First-principles data

chalcopyrite ZnSiP2 (I-42d) / r2SCAN / minimum Grüneisen parameter of zone-center modes above 50 cm⁻¹ -0.51 / mode Grüneisen parameter of the highest-frequency zone-center phonon 1.33 / pressure coefficient dν/dP of the highest optical mode at Γ 6.95 cm⁻¹ per GPa / maximum zone-center phonon frequency without the nonanalytic correction 489 1/cm / Raman pressure coefficient ∂ω/∂p (highest-frequency Raman line) 6.95 cm⁻¹ per GPa / bulk modulus from hydrostatic compression 94 GPa [experiment: highest zone-centre phonon = 494 cm⁻¹ (optical phonon spectroscopy)]
PtGe2 (Pnnm) / r2SCAN / minimum Grüneisen parameter of zone-center modes above 50 cm⁻¹ -0.09 / mode Grüneisen parameter of the highest-frequency zone-center phonon 1.92 / pressure coefficient dν/dP of the highest optical mode at Γ 4.09 cm⁻¹ per GPa / maximum zone-center phonon frequency without the nonanalytic correction 251 1/cm / Raman pressure coefficient ∂ω/∂p (highest-frequency Raman line) 4.09 cm⁻¹ per GPa / bulk modulus from hydrostatic compression 118 GPa
NiSi<sub>2</sub> (Fm-3m) / r2SCAN / minimum Grüneisen parameter of zone-center modes above 50 cm⁻¹ 2.09 / mode Grüneisen parameter of the highest-frequency zone-center phonon 2.14 / pressure coefficient dν/dP of the highest optical mode at Γ 4.33 cm⁻¹ per GPa / maximum zone-center phonon frequency without the nonanalytic correction 329 1/cm / Raman pressure coefficient ∂ω/∂p (highest-frequency Raman line) 4.33 cm⁻¹ per GPa / bulk modulus from hydrostatic compression 162 GPa
Cu<sub>2</sub>CdGeTe<sub>2</sub>S<sub>2</sub> (C2) / r2SCAN / minimum Grüneisen parameter of zone-center modes above 50 cm⁻¹ -1.53 / mode Grüneisen parameter of the highest-frequency zone-center phonon 1.76 / pressure coefficient dν/dP of the highest optical mode at Γ 9.24 cm⁻¹ per GPa / maximum zone-center phonon frequency without the nonanalytic correction 332 1/cm / Raman pressure coefficient ∂ω/∂p (highest-frequency Raman line) 9.24 cm⁻¹ per GPa / bulk modulus from hydrostatic compression 63 GPa
stannite Cu<sub>2</sub>CdSiTe<sub>4</sub> (I-42m) / r2SCAN+rVV10 / minimum Grüneisen parameter of zone-center modes above 50 cm⁻¹ -0.19 / mode Grüneisen parameter of the highest-frequency zone-center phonon 1.25 / Raman pressure coefficient ∂ω/∂p (highest-frequency Raman line) 7.84 cm⁻¹ per GPa / pressure coefficient dν/dP of the highest optical mode at Γ 7.84 cm⁻¹ per GPa / maximum zone-center phonon frequency without the nonanalytic correction 356 1/cm / bulk modulus from hydrostatic compression 57 GPa
Sr<sub>3</sub>LaSi<sub>8</sub> (P-4m2) / r2SCAN / minimum Grüneisen parameter of zone-center modes above 50 cm⁻¹ 0.57 / mode Grüneisen parameter of the highest-frequency zone-center phonon 0.81 / pressure coefficient dν/dP of the highest optical mode at Γ 5.77 cm⁻¹ per GPa / maximum zone-center phonon frequency without the nonanalytic correction 446 1/cm / Raman pressure coefficient ∂ω/∂p (highest-frequency Raman line) 5.77 cm⁻¹ per GPa / bulk modulus from hydrostatic compression 63 GPa
Tb3Co2Ge7 (Cmmm) / r2SCAN / minimum Grüneisen parameter of zone-center modes above 50 cm⁻¹ 1.44 / mode Grüneisen parameter of the highest-frequency zone-center phonon 1.52 / pressure coefficient dν/dP of the highest optical mode at Γ 4.46 cm⁻¹ per GPa / maximum zone-center phonon frequency without the nonanalytic correction 307 1/cm / Raman pressure coefficient ∂ω/∂p (highest-frequency Raman line) 4.46 cm⁻¹ per GPa / bulk modulus from hydrostatic compression 105 GPa
LaCoSi<sub>3</sub> (I4mm) / r2SCAN / minimum Grüneisen parameter of zone-center modes above 50 cm⁻¹ 1.42 / mode Grüneisen parameter of the highest-frequency zone-center phonon 1.60 / pressure coefficient dν/dP of the highest optical mode at Γ 4.70 cm⁻¹ per GPa / maximum zone-center phonon frequency without the nonanalytic correction 350 1/cm / Raman pressure coefficient ∂ω/∂p (highest-frequency Raman line) 4.70 cm⁻¹ per GPa / bulk modulus from hydrostatic compression 119 GPa
IrGeAs (P21/c) / r2SCAN / minimum Grüneisen parameter of zone-center modes above 50 cm⁻¹ 0.23 / mode Grüneisen parameter of the highest-frequency zone-center phonon 1.37 / pressure coefficient dν/dP of the highest optical mode at Γ 2.49 cm⁻¹ per GPa / maximum zone-center phonon frequency without the nonanalytic correction 300 1/cm / Raman pressure coefficient ∂ω/∂p (highest-frequency Raman line) 2.49 cm⁻¹ per GPa / bulk modulus from hydrostatic compression 165 GPa
BaIn2Sb4 (Pnma) / r2SCAN+rVV10 / minimum Grüneisen parameter of zone-center modes above 50 cm⁻¹ 0.64 / mode Grüneisen parameter of the highest-frequency zone-center phonon 0.80 / Raman pressure coefficient ∂ω/∂p (highest-frequency Raman line) 3.93 cm⁻¹ per GPa / pressure coefficient dν/dP of the highest optical mode at Γ 3.93 cm⁻¹ per GPa / maximum zone-center phonon frequency without the nonanalytic correction 183 1/cm / bulk modulus from hydrostatic compression 37 GPa